## Li₂GeMoO₆ (R-3)
optB88-vdW results
lowest optical phonon at the zone centre (negative if imaginary): -90.12 cm⁻¹

## CaPd₅Se (P4/mmm)
DFT (PBEsol) results
lowest optical phonon at the zone centre (negative if imaginary): 87.70 cm⁻¹

## InGaAlP3 (Imm2)
DFT (PBEsol) results
lowest optical phonon at the zone centre (negative if imaginary): 72.48 cm⁻¹

## Sn₃AuZr₅ (P6₃/mcm)
SevenNet-l3i5 (machine-learned potential) results
lowest optical phonon at the zone centre (negative if imaginary): -35.11 cm⁻¹

## Pb₃Y (Pm-3m), at 10 GPa
DFT (PBE) results
lowest optical phonon at the zone centre (negative if imaginary): 81.94 cm⁻¹

## InSbSeTe₂, two-dimensional (2D) nanosheet
PET-OMat-S (machine-learned potential) results
lowest optical phonon at the zone centre (negative if imaginary): 15.74 cm⁻¹

## K₂ClBr (R-3m), +3% uniaxial strain along [11-20], other dimensions held
SevenNet-l3i5+D3(BJ) (machine-learned potential) results
lowest optical phonon at the zone centre (negative if imaginary): 77.16 cm⁻¹

## CuBaSF (P4/nmm)
DFT-LDA results
lowest optical phonon at the zone centre (negative if imaginary): 57.52 cm⁻¹
mean electronic relative permittivity: 5.854
long-wavelength refractive index (mean over directions): 2.420

## CsSe₂O₆ (Fd-3m)
MACE-MPA-0 (machine-learned potential) results
lowest optical phonon at the zone centre (negative if imaginary): -216.5 cm⁻¹

## rorisite (CaFCl) (P4/nmm), +2.4% biaxial strain in the (100) plane
DFT (PBE) results
lowest optical phonon at the zone centre (negative if imaginary): 111.6 cm⁻¹
mean electronic relative permittivity: 2.973
long-wavelength refractive index (mean over directions): 1.724
experimental value: unstrained CaFCl (P4/nmm): refractive index 1.668 (at 589 nm, in the basal plane)

## Mg₂PCl (R3m)
PBE+D3(BJ) results
lowest optical phonon at the zone centre (negative if imaginary): 69.35 cm⁻¹

## Ti₃CN₂ (P-3m1)
CHGNet 0.3.0 (machine-learned potential) results
lowest optical phonon at the zone centre (negative if imaginary): 119.3 cm⁻¹

## VSe₂, two-dimensional (2D) nanosheet, +1.6% biaxial strain in its plane
DFT (PBEsol) results
remark: not the ground state
lowest optical phonon at the zone centre (negative if imaginary): 143.8 cm⁻¹

## Ti₆Nb₂Si₇Ge (Pmmm)
PET-MAD-S 1.6 (machine-learned potential) results
lowest optical phonon at the zone centre (negative if imaginary): -76.58 cm⁻¹

## SnGe₃Te₄ (R-3m)
PET-OMat-S (machine-learned potential) results
lowest optical phonon at the zone centre (negative if imaginary): -81.41 cm⁻¹

## Al2SeS (R3m)
PBEsol+D3(BJ) results
lowest optical phonon at the zone centre (negative if imaginary): 71.30 cm⁻¹

## Bi, two-dimensional (2D) nanosheet
PET-OMat-S (machine-learned potential) results
lowest optical phonon at the zone centre (negative if imaginary): 113.5 cm⁻¹

## Zr₂CaPbO₆ (I-42m)
MACE-MPA-0 (machine-learned potential) results
lowest optical phonon at the zone centre (negative if imaginary): -131.8 cm⁻¹

## Al₂Se₂ClBr (Pmm2), +2.4% biaxial strain in the (001) plane, other dimensions held
PBE+D3(BJ) results
lowest optical phonon at the zone centre (negative if imaginary): 70.22 cm⁻¹
mean electronic relative permittivity: 5.566
long-wavelength refractive index (mean over directions): 2.359

## KH₂PO₃Se (Cm)
DFT (PBEsol) results
lowest optical phonon at the zone centre (negative if imaginary): 78.32 cm⁻¹
mean electronic relative permittivity: 3.009
long-wavelength refractive index (mean over directions): 1.735

## ZnMgO₂ (R-3m)
DFT (PBEsol) results
lowest optical phonon at the zone centre (negative if imaginary): 107.0 cm⁻¹
mean electronic relative permittivity: 4.108
long-wavelength refractive index (mean over directions): 2.027
birefringence (extraordinary less ordinary index): -0.039

## Cu₂AgSb (F-43m), at 6 GPa
DFT (PBEsol) results
lowest optical phonon at the zone centre (negative if imaginary): 85.43 cm⁻¹

## GeSi₂ (P3m1), -2.4% biaxial strain in the (11-20) plane
PET-OMAD-S (machine-learned potential) results
lowest optical phonon at the zone centre (negative if imaginary): 63.01 cm⁻¹

## CaAgAs (P-62m), +0.8% biaxial strain in the (0001) plane
DFT (PBE) results
lowest optical phonon at the zone centre (negative if imaginary): 68.24 cm⁻¹